Within HSE06+D3(BJ), Ga$_2$In$_2$S$_3$Se (R3m) is found to have a computed energy band gap of 1.69 eV.
Within DD-RSH-CAM, K2AlH5 (P4/mmm) is found to have a computed energy band gap of 4.94 eV.
Sc2MgO4 (R3m) was studied in TM, where its computed energy band gap equals 2.89 eV.
VRuCoSi3 (R3m) (+1% biaxial strain in the (0001) plane) was studied in HSE06 hybrid DFT, where its computed energy band gap equals 0.00 eV.
alpha-iron disilicide was studied in LAK, where its computed energy band gap equals 0.00 eV. Measurements on FeSi2 (beta (orthorhombic), Cmce) find a band gap of 0.81 eV (single crystal, 4 K, optical transmission).
Zr$_4$C$_2$SSe (P-6m2) was studied in HSE03+SOC, where its computed energy band gap equals 0.00 eV.
Within HSE06 hybrid DFT, MgCd4S5 (R3m) (-3.6% biaxial strain in the (11-20) plane, other dimensions held) is found to have a computed energy band gap of 2.48 eV.
ZnHg$_2$PbS$_4$ (I-42m) (using the CdHg$_2$ZnS$_4$ cell parameters) was studied in HSE06 hybrid DFT, where its computed energy band gap equals 1.45 eV.
ScCsS$_2$ (P6$_3$/mmc) (uniaxial ε_[1-100] = -4.5%, ε$_⊥$ = 0) was studied in HISS, where its computed energy band gap equals 2.77 eV.
Within MS-B86bl, ZnAuCd$_2$Ba (I4mm) (using the BaMg$_2$AuZn cell parameters) is found to have a computed energy band gap of 0.00 eV.
tetragonal LaVO4 (I41/amd) was studied in r²SCAN-L, where its computed energy band gap equals 3.10 eV. As measured, LaVO4 (monoclinic monazite, P21/c) has a band gap of 3.5 eV (powder).
Within HSE06 hybrid DFT, TaTl$_2$CsO$_4$ (Cm) is found to have a computed energy band gap of 4.24 eV.
Within optB88-vdW, YMo2B6 (P6/mmm) (on the lattice of YNb2B6) is found to have a computed energy band gap of 0.00 eV.
Au$_4$Hf (I4/m) was studied in DFT-LDA, where its computed energy band gap equals 0.00 eV.
Within DFT-LDA, CuNi$_4$Sc (F-43m) (at 4 gigapascals) is found to have a computed energy band gap of 0.00 eV.
Within r²SCAN+SOC, ZnHg$_2$Cd$_2$Se$_5$ (R3m) (+2.4% biaxial strain parallel to (10-10)) is found to have a computed energy band gap of 0.00 eV.
SnSr$_4$Te$_5$ (I4/mmm) (-1.5% [001] uniaxial strain) was studied in SG4, where its computed energy band gap equals 0.80 eV.
Within HSE06 hybrid DFT, W$_2$V$_2$CN$_3$ (Pmm2) is found to have a computed energy band gap of 0.00 eV.
CdAg$_2$SiO$_4$ (I-42m) was studied in HSE06 hybrid DFT, where its computed energy band gap equals 1.59 eV.
Al$_6$P$_3$AsSb$_2$ (P3m1) (-0.5% [0001] uniaxial strain) was studied in DFT-LDA (remark: doubtful: the gap is so narrow that the bands may be crossed or inverted), where its computed energy band gap equals 0.08 eV.
ilmenite-type zinc metatitanate was studied in rev-vdW-DF2, where its computed energy band gap equals 3.06 eV. Experimentally, it has a band gap of 3.06 eV.
Within DFT (PBEsol), Ga$_3$Sb$_3$Te$_4$Se$_2$ (P-1) is found to have a computed energy band gap of 0.00 eV.
Within HSE06 hybrid DFT, Sn$_2$NbZrSb$_2$ (P4mm) is found to have a computed energy band gap of 0.00 eV.
RaPH (R3m) was studied in HSE06 hybrid DFT, where its computed energy band gap equals 1.75 eV.